DFT results

ScBiO3 (space group P-1), neutral O vacancy defect (Vac_O) (next to 1 Bi and 1 Sc), 30-atom supercell by GGA-PBEsol -> onset of strong absorption (10 per μm) 1.383 eV, reflectance at 589 nm 17.78 %, refractive index at 589 nm 2.413, extinction coefficient at 589 nm 0.301, refractive index at 193 nm 2.015, extinction coefficient at 193 nm 1.796
CdZn3S4 (space group Cm), (010) slab, d_slab = 5.8 Å by GAM -> theoretical band gap 2.7 eV; vs observed: Cd0.25Zn0.75S (alloy, P63mc): band gap 3.2 eV (film, optical absorption)
Ba2InGa7 (space group P-4m2), neutral Ga vacancy defect (Vac_Ga) (site 2 of 5), 30-atom supercell by GGA-PBEsol -> density of states within about 0.4 eV of the Fermi level 0.298 states/eV per atom
RaAs2O6 (space group P-31m), (10-11) slab, d_slab = 7.0 Å by GGA-PBEsol -> ionization energy 6.0 eV
AgCuAsO4 (space group I-4), neutral Cu antisite on the Ag site (Cu_Ag), 28-atom supercell, elemental reference states by GGA-PBEsol -> formation energy -0.1 eV
Ca2RuNiGe2 (space group P-4m2), Ir-on-Ru substitution (Ir_Ru), substituted fraction x = 1/4 by PBEsol+DMFT -> largest lasting moment of a d shell in the paramagnet 0.104 μB, largest instantaneous moment of a d shell 1.441 μB
Mg2ZrTiO6 (space group R3) by GGA-PBEsol (remark: doubtful) -> mean electron effective mass 2.28 m_e
In4Te2SeS (space group R3m), Al-on-In substitution (Al_In) (site 1 of 4), substituted fraction x = 1/16 by r2SCAN+D3(BJ)-ATM+SOC -> substitution energy -0.1 eV
Cd2SnGeAs4 (space group I-42m), (100) slab, d_slab = 11.8 Å by r²SCAN -> ionization energy 5.2 eV
Au3Cu (space group R-3m), (11-20) slab, d_slab = 8.5 Å by BEEF-vdW -> work function 5.1 eV
Mo2GaC (space group R3m), (11-20) slab, d_slab = 9.0 Å by HSE -> theoretical band gap 0.0 eV; vs observed: bulk Mo2GaC (P63/mmc): band gap 0 eV (a metal, no gap)
Ta2MoN3 (space group P-62m), neutral N vacancy defect (Vac_N), 36-atom supercell, elemental reference states by DFT-LDA (remark: doubtful: it includes the strain energy of another functional's geometry) -> formation energy 3.5 eV
MgRh2Zn3 (space group P21/m), (010) slab, d_slab = 4.0 Å by SevenNet-0 (machine-learned potential) -> surface energy 1.3 J/m2
V3SnO8 (space group P1), Ga-on-vanadium substitution (Ga_V) (site 3 of 3), substituted fraction x = 1/9 by HSE -> theoretical widest gap near the Fermi level 2.314 eV, theoretical gap between filled and empty levels 2.314 eV, net spin moment of the cell 7 μB, largest spin moment on one atom 0.871 μB
AgCuCdSiTe4 (space group I-4), vanadium-on-Si substitution, substituted fraction x = 1/5 by HSE (remark: doubtful) -> theoretical widest gap near the Fermi level 0.981 eV
Cu10Hg4AlGa (space group Cmmm) by WC (remark: doubtful: it includes the strain energy of another functional's geometry) -> formation energy -0.1 eV/atom
orthorhombic GdCrO3, (001) slab, d_slab = 10.5 Å by HSE (remark: not the ground state) -> largest spin moment on one atom 6.942 μB
BaLaAu4 (space group P6/mmm), (11-20) surface, 7.1 Å film by r²SCAN -> work function 3.4 eV
Ba2GeO4 (space group I4/mmm), (001) slab, d_slab = 6.5 Å by DFT-LDA (remark: doubtful: it includes the strain energy of another functional's geometry) -> surface energy 0.5 J/m2
BeZnS2, thin film exposing the (010) face, ≈7-Å-thick layer, film plane {110} in the underlying cubic frame, outermost S exchanged for Se by HSEsol -> ionization energy 6.7 eV
CoC4N2H8O4 (space group C2/m), sheet, 1 layer by rVV10 (remark: doubtful: two programs disagree under rVV10) -> theoretical band gap 0.5 eV
BSiPN4 (space group R3) by TPSSh -> theoretical widest gap near the Fermi level 5.300 eV, theoretical gap between filled and empty levels 5.300 eV
In4Ga2P3As3 (space group Pm), neutral In antisite on the Ga site (In_Ga) (next to 1 As and 3 P), 24-atom supercell, elemental reference states by SevenNet-l3i5 (machine-learned potential) -> formation energy 0.2 eV
La2NiZn3 (space group Pmm2), Cd substituting for Zn (next to 1 Ni and 2 Zn), 1 in 12 by BEEF-vdW -> substitution energy 0.2 eV
MnNiCu2 (space group I-4m2) by MS-B86bl -> density of states within about 0.2 eV of the Fermi level 0.388 states/eV per atom, mean Fermi velocity 5.967 10⁵ m/s, spin polarisation near the Fermi level -10.78 %, largest spin moment on one atom 3.724 μB
ScNi2Ge3 (space group Fmmm), Pt-on-Ni substitution (Pt_Ni) (5-fold site), substituted fraction x = 1/8 by HSE -> density of states within about 0.4 eV of the Fermi level 0.362 states/eV per atom
TiVN (space group Cmmm) by GGA-PBEsol -> density of states within about 0.4 eV of the Fermi level 0.716 states/eV per atom, energy of mixing from Ti2N and V2N in the P42/mnm structure -3.755 meV/atom
Mg4Zn3CdS8 (space group P1) by r²SCAN -> mean electron effective mass 0.24 m_e
Ti3VO6 (space group Pm), neutral O vacancy defect (Va_O) (site 5 of 6), 30-atom supercell by r²SCAN -> density of states within about 0.4 eV of the Fermi level 0.330 states/eV per atom, spin polarisation near the Fermi level -19.62 %, net spin moment of the cell 1.293 μB, largest spin moment on one atom 1.523 μB
Ti6C2N (space group P42/mnm), (100) slab, d_slab = 9.9 Å by r²SCAN -> work function 3.0 eV
CuAlF6 (space group R-3), (11-20) slab, d_slab = 9.7 Å by GGA-PBEsol -> ionization energy 9.6 eV
HgSe (space group Pnma), 2D sheet, 3 ML by rVV10 -> hole mass (harmonic mean over directions) 0.114 m_e